Cr substituting for Mn (site 1 of 2) in Mn2FeTaO6 (R3) (1 in 8) was studied in HSE06 hybrid DFT, where its computed widest gap in the density of states around E$_{F}$ equals 1.596 eV, its computed ε(lowest unoccupied) − ε(highest occupied) equals 0.000 eV, its net spin magnetic moment per cell equals 17 Bohr magnetons and its maximum atom-resolved spin moment equals 4.538 Bohr magnetons.
Within HSE06 hybrid DFT, Mo substituting for Hf in cotunnite HfO2 (Pnma) (1 in 8) is found to have a computed widest gap in the density of states around E$_{F}$ of 2.905 eV, a computed ε(lowest unoccupied) − ε(highest occupied) of 2.905 eV, a net spin magnetic moment per cell of 2 Bohr magnetons and a maximum atom-resolved spin moment of 1.230 Bohr magnetons. In the lab, undoped HfO2 (phase not stated) shows a band gap of 5.8 eV (approximate).
As substituting for Te (site 1 of 2) in Al2Te2BrI (Cm) (1 in 12) was studied in HSE06+D3(BJ), where its computed widest gap in the density of states around E$_{F}$ equals 2.458 eV and its computed ε(lowest unoccupied) − ε(highest occupied) equals 0.000 eV.
Within DD-r2SCANH, a Si atom occupying an Al lattice site (SiAl) in AgAlSe$_{2}$ (P4$_{2}$/m) (substitution level 1/8) is found to have a computed widest gap in the density of states around E$_{F}$ of 2.199 eV, a computed ε(lowest unoccupied) − ε(highest occupied) of 1.515 eV, a net spin magnetic moment per cell of 1 Bohr magnetons and a maximum atom-resolved spin moment of 0.200 Bohr magnetons. In experiments on undoped AgAlSe2 (chalcopyrite, I-42d), the band gap is 2.55 eV.
A Pd atom occupying a Lu lattice site (Pd$_{\mathrm{Lu}}$) in LuVO$_{4}$ (C2/c) (substitution level 1/4) was studied in HSE06 hybrid DFT, where its computed widest gap in the density of states around E$_{F}$ equals 1.898 eV, its computed ε(lowest unoccupied) − ε(highest occupied) equals 1.898 eV, its net spin magnetic moment per cell equals 1 Bohr magnetons and its maximum atom-resolved spin moment equals 0.607 Bohr magnetons. In the lab, undoped LuVO4 (I41/amd) shows a band gap of 3.87 eV (luminescence excitation spectra).
A Zr atom occupying a Ti lattice site (ZrTi) (site 1 of 4) in Ti$_{4}$Pt$_{4}$Ge$_{3}$Si (R3m) (substitution level 1/12) was studied in GGA-PBEsol, where its computed widest gap in the density of states around E$_{F}$ equals 0.912 eV and its computed ε(lowest unoccupied) − ε(highest occupied) equals 0.912 eV.
GaAl$_{7}$As$_{4}$Sb$_{4}$ (R3m) was studied in HSE06 hybrid DFT, where its computed widest gap in the density of states around E$_{F}$ equals 1.115 eV and its computed ε(lowest unoccupied) − ε(highest occupied) equals 1.115 eV.
Within rev-vdW-DF2, the neutral Se vacancy (VSe) in alpha-Bi$_{2}$SeO$_{5}$ (32-site supercell) is found to have a computed widest gap in the density of states around E$_{F}$ of 1.489 eV and a computed ε(lowest unoccupied) − ε(highest occupied) of 0.478 eV.
A neutral H interstitial in Ga4Al4P7As (P1) (32-atom cell) was studied in N12-SX, where its computed widest gap in the density of states around E$_{F}$ equals 1.579 eV and its computed ε(lowest unoccupied) − ε(highest occupied) equals 0.000 eV.
AgGaSTe (Cc) was studied in r2SCANh, where its computed widest gap in the density of states around E$_{F}$ equals 1.665 eV and its computed ε(lowest unoccupied) − ε(highest occupied) equals 1.665 eV.
An As atom occupying a Ta lattice site (AsTa) in KTaO$_{3}$ (Pm$\bar{3}$m) (25% As doping) was studied in evGW@r2SCAN, where its computed widest gap in the density of states around E$_{F}$ equals 4.250 eV and its computed ε(lowest unoccupied) − ε(highest occupied) equals 4.250 eV. As measured, undoped KTaO3 (Pm-3m) has a band gap of 3.5 eV (powder, diffuse reflectance).
Hg substituting for Zn (site 2 of 2) in MgCd2Zn2O5 (Cm) (1 in 6) was studied in HSE06 hybrid DFT, where its computed widest gap in the density of states around E$_{F}$ equals 1.671 eV and its computed ε(lowest unoccupied) − ε(highest occupied) equals 1.671 eV.
A Ga atom occupying a B lattice site (GaB) in Sr$_{3}$B$_{2}$O$_{6}$ (R$\bar{3}$c) (substitution level 1/8) was studied in HSE06 hybrid DFT, where its computed widest gap in the density of states around E$_{F}$ equals 5.568 eV and its computed ε(lowest unoccupied) − ε(highest occupied) equals 5.568 eV.
A S atom occupying a Se lattice site (SSe) in AgIn$_{2}$PSe$_{2}$ (I$\bar{4}$m2) (substitution level 1/10) was studied in r2SCAN meta-GGA, where its computed widest gap in the density of states around E$_{F}$ equals 0.357 eV and its computed ε(lowest unoccupied) − ε(highest occupied) equals 0.357 eV.
The neutral N vacancy (VN) (site 1 of 7) in Sc$_{3}$InAl$_{3}$N$_{7}$ (Cm) (42-site supercell) was studied in r2SCAN meta-GGA, where its computed widest gap in the density of states around E$_{F}$ equals 1.414 eV and its computed ε(lowest unoccupied) − ε(highest occupied) equals 0.000 eV.
BaSr$_{2}$Sc$_{2}$O$_{6}$ (I4/mmm) was studied in HSE06 hybrid DFT, where its computed widest gap in the density of states around E$_{F}$ equals 3.363 eV and its computed ε(lowest unoccupied) − ε(highest occupied) equals 3.363 eV.
Within HISS, the neutral I vacancy (VI) (2-fold site) in a sheet of YI$_{3}$ (32-site supercell) is found to have a computed widest gap in the density of states around E$_{F}$ of 2.076 eV, a net spin magnetic moment per cell of 1 Bohr magnetons and a maximum atom-resolved spin moment of 0.208 Bohr magnetons.
Within MS0, Ga$_{2}$Al$_{2}$AsSb$_{3}$ (C2) is found to have a computed widest gap in the density of states around E$_{F}$ of 1.006 eV and a computed ε(lowest unoccupied) − ε(highest occupied) of 1.006 eV.
A Sn atom occupying an Al lattice site (SnAl) (next to 2 P and 2 Sb) in Al$_{3}$PAsSb (C222$_{1}$) (substitution level 1/12) was studied in HSE06 hybrid DFT, where its computed widest gap in the density of states around E$_{F}$ equals 1.362 eV and its computed ε(lowest unoccupied) − ε(highest occupied) equals 0.000 eV.
Hf$_{2}$ZrSiC$_{4}$ (P3m1) was studied in HSE06 hybrid DFT, where its computed widest gap in the density of states around E$_{F}$ equals 1.772 eV and its computed ε(lowest unoccupied) − ε(highest occupied) equals 1.772 eV.
A neutral Te vacancy (site 6 of 6) in CdHgZnTe3 (P3m1) (36-atom cell) was studied in HISS, where its computed widest gap in the density of states around E$_{F}$ equals 1.022 eV and its computed ε(lowest unoccupied) − ε(highest occupied) equals 1.022 eV.
K$_{4}$V$_{2}$O$_{7}$ (C2/m) was studied in HSE06 hybrid DFT, where its computed widest gap in the density of states around E$_{F}$ equals 5.202 eV and its computed ε(lowest unoccupied) − ε(highest occupied) equals 5.202 eV.
Within r2SCAN+D3(BJ)-ATM, a Sc atom occupying a Cu lattice site (ScCu) in stannite-type Cu$_{2}$CdSnSe$_{4}$ (substitution level 1/10) is found to have a computed widest gap in the density of states around E$_{F}$ of 0.330 eV and a computed ε(lowest unoccupied) − ε(highest occupied) of 0.000 eV. Measurements on undoped Cu2CdSnSe4 (I-42m) find a band gap of 0.89 eV.
Within HSE06 hybrid DFT, a Sn atom occupying an In lattice site (SnIn) (site 3 of 3) in Sc$_{4}$In$_{3}$N$_{7}$ (Imm2) (substitution level 1/6) is found to have a computed widest gap in the density of states around E$_{F}$ of 2.193 eV and a computed ε(lowest unoccupied) − ε(highest occupied) of 0.000 eV.
Within GGA-PBEsol, the neutral Al vacancy (VAl) (site 5 of 7) in Al$_{7}$P$_{2}$As$_{5}$ (Cm) (42-site supercell) is found to have a computed widest gap in the density of states around E$_{F}$ of 1.151 eV and a computed ε(lowest unoccupied) − ε(highest occupied) of 0.000 eV.
The neutral Cd vacancy (VCd) (site 1 of 4) in ordered Cd$_{0.625}$Hg$_{0.375}$Te (P$\bar{4}$) (32-site supercell) was studied in HSE06 hybrid DFT, where its computed widest gap in the density of states around E$_{F}$ equals 0.986 eV and its computed ε(lowest unoccupied) − ε(highest occupied) equals 0.000 eV.
wurtzite-derived Zn$_{2}$PN$_{3}$ was studied in r2SCAN meta-GGA, where its computed widest gap in the density of states around E$_{F}$ equals 3.122 eV and its computed ε(lowest unoccupied) − ε(highest occupied) equals 3.122 eV. Experiment gives it an optical gap of 3.7 eV (at an unstated temperature, by diffuse reflectance spectroscopy, on a powder).
KCuHfS$_{3}$ (Cmcm) was studied in DD-RSH-CAM, where its computed widest gap in the density of states around E$_{F}$ equals 2.104 eV and its computed ε(lowest unoccupied) − ε(highest occupied) equals 2.104 eV. Experimentally, it has a band gap of 1.7 eV (powder, diffuse reflectance).
A Ca atom occupying a Na lattice site (CaNa) in double perovskite NaLa$_{2}$RuO$_{6}$ (substitution level 1/4) was studied in optB88-vdW (remark: not the ground state), where its computed widest gap in the density of states around E$_{F}$ equals 0.278 eV and its computed ε(lowest unoccupied) − ε(highest occupied) equals 0.000 eV.
NbCoSi (F$\bar{4}$3m) was studied in HSE06 hybrid DFT, where its computed widest gap in the density of states around E$_{F}$ equals 1.567 eV and its computed ε(lowest unoccupied) − ε(highest occupied) equals 1.567 eV.
Within HSE06 hybrid DFT, a P atom occupying an O lattice site (PO) (site 2 of 4) in CaTiGe$_{2}$O$_{7}$ (C2) (substitution level 1/21) is found to have a computed widest gap in the density of states around E$_{F}$ of 1.996 eV, a computed ε(lowest unoccupied) − ε(highest occupied) of 1.996 eV, a net spin magnetic moment per cell of 1 Bohr magnetons and a maximum atom-resolved spin moment of 0.389 Bohr magnetons.
Within DSH, a C atom occupying a N lattice site (CN) in BaZrN$_{2}$ (I$\bar{4}$2d) (25% C doping) is found to have a computed widest gap in the density of states around E$_{F}$ of 0.911 eV, a net spin magnetic moment per cell of 1 Bohr magnetons and a maximum atom-resolved spin moment of 0.354 Bohr magnetons. Experimentally, undoped BaZrN2 (P4/nmm) has a band gap of 1.97 eV (polycrystal, optical absorption edge).